Computed values

Calculations on orthorhombic CsRbCd2MnTe4 in Ima2 with r2SCAN+rVV10 yield an enthalpy of formation of -0.86 eV atom⁻¹.
Calculations on tetragonal In2GeSe in I-42d with DFT-HSE06 yield a volume of 29.7 A^3/atom.
With DFT-r2SCAN, we obtain for orthorhombic Ba5Pd4S in Immm a volume of 31.7 A^3/atom.
Calculations on Ti2Ge2N5 in P-3m1 with DFT-r2SCAN yield a volume of 11.0 A^3/atom.
With DFT-r2SCAN, we obtain for Sr2Pb in P-62m an enthalpy of formation of -0.68 eV atom⁻¹.
With r2SCAN+rVV10, we obtain for orthorhombic RbKSi6As6 in Pmc21 a shear elastic modulus of 21 GPa and an elastic modulus of 52 GPa.
Calculations on tetragonal TiNiPd2 in P4/mmm with DFT-r2SCAN yield a magnetic moment per atom of 0.00 Bohr magnetons per atom.
With r2SCAN+rVV10, we obtain for Na2(N3)Cl in R-3m an enthalpy of formation of -0.82 eV atom⁻¹.
Calculations on rhombohedral HfAl4C4 in R-3m with DFT-HSE06 yield a calculated direct gap E_g^dir of 1.47 eV.
With r2SCAN+rVV10, we obtain for rhombohedral AISe in R3m a volume of 24.6 A^3/atom. Measurements on AgInSe2 (I-42d) find a volume of 27.00 Å³/atom (diffraction).
Calculations on rhombohedral CrMoF6 in R-3 with r2SCAN+U+rVV10 yield a shear elastic modulus of 32 GPa and an elastic modulus of 77 GPa.
With optB88-vdW, we obtain for trigonal PtSn3S8 in P-3m1 a density of 5.02 g/cm³ and a formation energy ΔE_cp relative to the most competing phases of 5 meV atom⁻¹.